Calculated properties

TiV3O8 (Imm2) by GGA-PBE (remark: doubtful: the cells may differ in a second way, such as a distortion that only some of them made, so their differences needn't come from the stated change) -> density of electronic states g(E) within roughly 0.4 eV on either side of the Fermi level 0.430 states/eV per atom, spin polarization around the Fermi energy 84.80 %, relative energy E_rel (reference: Cmmm ordering) -5.674 meV atom⁻¹
Ag5In3Sb4 (Pmm2), -1.6% biaxial strain in the (001) plane by revPBE -> density of electronic states g(E) within roughly 0.4 eV on either side of the Fermi level 0.372 states/eV per atom
half-Heusler MnPdSb, opposite spins on successive (111) layers by GGA-PBE -> density of electronic states g(E) within roughly 0.4 eV on either side of the Fermi level 0.532 states/eV per atom, highest spin magnetic moment among all atomic sites 3.978 μB, energy relative to the FM-initialized state 162.0 meV per Mn atom [measured: MnPdSb (F-43m): ordered moment 3.95 μB (for Mn, XMCD sum rules)]
monoclinic Ga6SbBi5 (Cm), uniaxially strained by -1.5% along [010] by r²SCAN (remark: doubtful) -> density of electronic states g(E) within roughly 0.4 eV on either side of the Fermi level 0.057 states/eV per atom